DFT results

compound	space group	system	functional	remark	top optical phonon [cm-1]	lab value
NiSi2	Fm-3m, no. 225	biaxially strained by +2.4% in the (001) plane	LDA	without LO-TO splitting	370	-
CdI2-type MgBr2	-	biaxially strained by -0.5% in the (0001) plane	PBE+D3(BJ)	without LO-TO splitting	307	-
Al2GaB3N6	P3m1, no. 156	strained +4.5% in shear between [11-20] and [1-100]	PBEsol	without LO-TO splitting	1209	-
K3IBr2	P-3m1	-	MACE-MPA-0 (machine-learned potential)	without LO-TO splitting	144	-
akimotoite (MgSiO3)	R-3, no. 148	uniaxially strained by +2% along [0001], zero transverse strain	r2SCAN+rVV10	without LO-TO splitting	783	unstrained MgSiO3 (R-3): highest zone-centre phonon 802 cm⁻¹ (powder, 293 K, Raman spectroscopy)
LiLaBr4	R-3m	-	PET-MAD-S 1.6+D3(BJ) (machine-learned potential)	without LO-TO splitting	173	-
ordered Ga0.5Al0.5P	P-4m2, no. 115	-2.4% biaxial strain in (100), no Poisson relaxation	PBEsol	without LO-TO splitting	465	-
RuZrSr2O6	I4/m, no. 87	-	MACE-MPA-0 (machine-learned potential)	without LO-TO splitting	720	-
AlIn2P2Sb	I4mm, no. 107	-	PET-OMat-S (machine-learned potential)	without LO-TO splitting	297	-
ordered Sn0.25Si0.75O2	P2/m, no. 10	ε_[001] = -0.75%, uniaxial	PBEsol	without LO-TO splitting	920	-
Ca3CSe	Pm-3m	-	rSCAN	without LO-TO splitting	379	-
MgCaH4	P2_1/m, no. 11	biaxially strained by -1.5% in the (010) plane	PET-OMat-S (machine-learned potential)	without LO-TO splitting	1377	-
wurtzite GaAs	P6_3mc, no. 186	ε_[0001] = +0.75%, uniaxial	bond-order (force field)	without LO-TO splitting	308	GaAs (P63mc): highest zone-centre phonon 267 cm⁻¹ (nanostructure, Raman scattering at room temperature)
AlB2-type MgB2	-	-	PBEsol	without LO-TO splitting	692	-
rock-salt CsCl	Fm-3m	-	LDA	without LO-TO splitting	114	CsCl (Pm-3m): highest zone-centre phonon 101 cm⁻¹ (film, far-infrared transmission)
rorisite (CaFCl)	-	-	PBE	without LO-TO splitting	334	-
PbSiCTe	R3m, no. 160	-	rVV10	without LO-TO splitting	886	-
t-ZrO2	-	biaxially strained by -1.5% in the (001) plane	PBEsol	without LO-TO splitting	669	unstrained ZrO2 (tetragonal, P42/nmc): highest zone-centre phonon 648 cm⁻¹ (powder, Raman spectroscopy)
FePt	Pm-3m, no. 221	-	SevenNet-l3i5 (machine-learned potential)	not the ground state; without LO-TO splitting	208	-
GeBiSbTe4	-	two-dimensional crystal	PBEsol	without LO-TO splitting	184	-
BiKO2	P4mm, no. 99	-	revPBE+D3(BJ)	without LO-TO splitting	313	-
CaHfO3	Pm-3m	on the lattice of SrHfO3	AM05	without LO-TO splitting	598	-
cubic AlAs	-	biaxially strained by -2% in the (001) plane	PBE	without LO-TO splitting	357	unstrained AlAs (zinc blende, F-43m): highest zone-centre phonon 363 cm⁻¹ (Raman)
ReMgAs2	R3m, no. 160	-	PET-OMAD-S (machine-learned potential)	without LO-TO splitting	304	-